Simulation summary

compound  symmetry  case  functional  remark  result  observed
Na2ZnSiSe4  #121  using the Na2CdSiSe4 cell parameters  hybrid DFT (HSE06)  -  average nearest-neighbour interatomic distance 2.483 Å; mean bond length between the Zn site and its 4 nearest neighbours 2.589 Å  -
Pd5In2  #66  -  hybrid DFT (HSE06)  doubtful: it includes the strain energy of another functional's geometry  enthalpy of formation -0.62 eV per atom  -
BaBi2HfO6  #146  -  MACE-MPA-0+D3(BJ) (machine-learned potential)  -  enthalpy of formation -2.41 eV per atom  -
Ba3SrGe2O8  #38  +3% shear, axes [100] and [010]  mBJ  doubtful  hole conductivity effective mass (directional harmonic mean) 2.177 m0  -
Rb2PdH6  #225  biaxial ε∥ = +1%, (001) plane  hybrid DFT (HSE06)  -  calculated smallest direct gap 4.535 eV; strain energy 0.282 meV per atom; direction-averaged in-plane stress σip (positive for tension) 0.257 GPa  -
rhombohedral BiAlO3  R3c  +2.4% uniaxial strain along [11-20], other dimensions held  PET-MAD-S 1.6 (machine-learned potential)  -  strain energy 5.724 meV per atom; tension-positive uniaxial stress 6.796 GPa  -
TaW3  #71  -  PET-OMAD-S (machine-learned potential)  without LO-TO splitting  maximum zone-center phonon frequency (no LO-TO splitting) 210 1/cm  -
Zn8Ge  #139  -  PET-MAD-S 1.6 (machine-learned potential)  without LO-TO splitting  maximum zone-center phonon frequency (no LO-TO splitting) 153 1/cm  -
Rh3Co13  Cmm2  -1% biaxial strain in the (010) plane  DFT (PBEsol)  -  atomic volume 10.9 Å³/atom  -
InPbTe2  #123  using the InGeTe2 cell parameters  hybrid DFT (HSE06)  -  calculated Eg 0.00 eV  -
SrPtGe3  #107  biaxial ε∥ = -1.5%, (001) plane  rev-vdW-DF2  -  density of states N(E) averaged over approximately EF ± 0.2 eV 0.336 states/eV per atom; strain energy 3.427 meV per atom; direction-averaged in-plane stress σip (positive for tension) -1.658 GPa  -
CBr3F  #62  -  r²SCAN+D3(BJ)  -  a-axis lattice constant 8.525 Å; lattice parameter b 9.709 Å; cell parameter along the c axis 6.301 Å; ρ 3.448 g/cm^3; average nearest-neighbour interatomic distance 1.700 Å  a = 8.493, b = 9.644, c = 6.227 Å (1.5 K, powder neutron diffraction, on the paper's own axes)